Calculated properties

Hf<sub>3</sub>ZrSe<sub>4</sub>Te<sub>4</sub>, freestanding sheet, biaxially strained in plane by +3% by PBE → calculated E<sub>g</sub> 0.18 eV
LiZn2InSe4 (space group I-42m), at 0.5 GPa by HSE06@PBE → calculated E<sub>g</sub> 2.24 eV
tetragonal Zn<sub>2</sub>SSe (space group P4/mmm, No. 123) by PBE → calculated E<sub>g</sub> 0.00 eV
tetragonal Nb<sub>2</sub>VCN<sub>2</sub> (space group I4mm, No. 107) by MS2 → calculated E<sub>g</sub> 0.00 eV
tetragonal SnNiPF (space group P4/mmm, No. 123), under 12 GPa pressure by HSE06 → calculated E<sub>g</sub> 0.00 eV
GeZrO3 (space group Amm2) by HSE06@PBE → calculated E<sub>g</sub> 3.53 eV
GaScO3 (space group R32) by PBE → calculated E<sub>g</sub> 3.94 eV
trigonal GaAl<sub>2</sub>PAs<sub>2</sub> (space group P3m1, No. 156), +1.5% strain along the [0001] axis, no transverse cell relaxation by PBE → calculated E<sub>g</sub> 1.15 eV
trigonal Cs<sub>4</sub>Au<sub>6</sub>S<sub>5</sub> (space group P31m, No. 157) by PBEsol+D3(BJ) (remark: doubtful: it relaxed to a cell whose proportions differ from the given one's by over 8%) → calculated E<sub>g</sub> 2.08 eV
trigonal KAgSeO<sub>6</sub> (space group P312, No. 149), under 12 GPa pressure by HSE06 → calculated E<sub>g</sub> 2.20 eV
orthorhombic Mo<sub>2</sub>STe<sub>3</sub> (space group Imm2, No. 44) by rev-vdW-DF2 → calculated E<sub>g</sub> 0.66 eV
cubic Ir<sub>3</sub>CdN (space group Pm-3m, No. 221) by PBE → calculated E<sub>g</sub> 0.00 eV
trigonal InGa<sub>2</sub>P<sub>3</sub> (space group P3m1, No. 156), -3% strain along the [0001] axis, no transverse cell relaxation by GW (G₀W₀@PBE) → calculated E<sub>g</sub> 1.76 eV
HFeO2 (space group P-1) by revTPSS → calculated E<sub>g</sub> 0.76 eV
Pb2ZnSeTe2 (space group P3m1) by HSE06 → calculated E<sub>g</sub> 0.95 eV
orthorhombic GeSi<sub>8</sub>C (space group Imm2, No. 44) by GFN1-xTB (tight binding) → calculated E<sub>g</sub> 0.18 eV
cubic Ba<sub>2</sub>ZrPbO<sub>6</sub> (space group Fm-3m, No. 225) by HSE06@PBE → calculated E<sub>g</sub> 4.06 eV
In2GaAlO6 (space group Cm) by HSE06@PBE → calculated E<sub>g</sub> 3.03 eV
orthorhombic HInO<sub>2</sub> (space group Pmn2<sub>1</sub>, No. 31), (001) biaxial strain, ε = -3.6% by GW (G₀W₀@PBE) → calculated E<sub>g</sub> 3.30 eV; vs observed: HInO2 (Pmn21): optical gap = 3.7 eV (at an unstated temperature, by diffuse reflectance, on a powder)
β-quartz GeO2 (space group P6222) by PW91+SOC → calculated E<sub>g</sub> 3.24 eV; vs observed: GeO2 (rutile, P42/mnm): band gap = 4.68 eV
M'-type YTaO<sub>4</sub>, (100) biaxial strain, ε = +0.5% by HSE06@PBE → calculated E<sub>g</sub> 5.94 eV; vs observed: YTaO4 (P2/c): optical gap = 5.1 eV (at an unstated temperature, from absorption and luminescence, on a powder)
monoclinic InAlSb<sub>2</sub> (space group Cm, No. 8), under uniaxial strain of -1% in the [001] direction by PBE → calculated E<sub>g</sub> 0.58 eV
InGaAl2N4 (space group Pm), +0.75% biaxial strain in the (010) plane by HSE06@PBE → calculated E<sub>g</sub> 2.75 eV
tetragonal Li<sub>2</sub>TaPO<sub>6</sub> (space group P4/m, No. 83), under 8 GPa pressure by HSE06@PBE → calculated E<sub>g</sub> 3.81 eV
orthorhombic Au<sub>4</sub>PbSnP<sub>4</sub> (space group Amm2, No. 38), under 1 GPa pressure by vdW-DF-cx → calculated E<sub>g</sub> 0.00 eV
tetragonal Hf<sub>3</sub>ZrO<sub>8</sub> (space group P-4m2, No. 115), (100) biaxial strain, ε = +1% by PBE → calculated E<sub>g</sub> 4.33 eV
trigonal Pb<sub>2</sub>CdS<sub>2</sub>Se (space group P-3m1, No. 164) by PBE → calculated E<sub>g</sub> 0.59 eV
Cs2Pb2Cl3Br3 (space group P4mm) by HSE03 → calculated E<sub>g</sub> 2.06 eV; vs observed: CsPbBr1.5Cl1.5 (alloy, Pnma): band gap = 2.72 eV
rhombohedral Co<sub>2</sub>CrFe<sub>3</sub>O<sub>8</sub> (space group R-3m, No. 166), (0001) biaxial strain, ε = +1.5% by PBE → calculated E<sub>g</sub> 0.00 eV
orthorhombic Si<sub>7</sub>C (space group Amm2, No. 38), (001) plane strained biaxially by -3.6%, remaining dimensions unchanged by GFN1-xTB (tight binding) → calculated E<sub>g</sub> 0.00 eV
tetragonal HfWO<sub>5</sub> (space group I4mm, No. 107), under 20 GPa pressure by HSEsol → calculated E<sub>g</sub> 2.81 eV
orthorhombic BN (space group Fmm2, No. 42), under uniaxial strain of -3% in the [001] direction by HSE06@PBE → calculated E<sub>g</sub> 4.83 eV; vs observed: unstrained BN (h-BN, P63/mmc): band gap = 5.9 eV (approximate)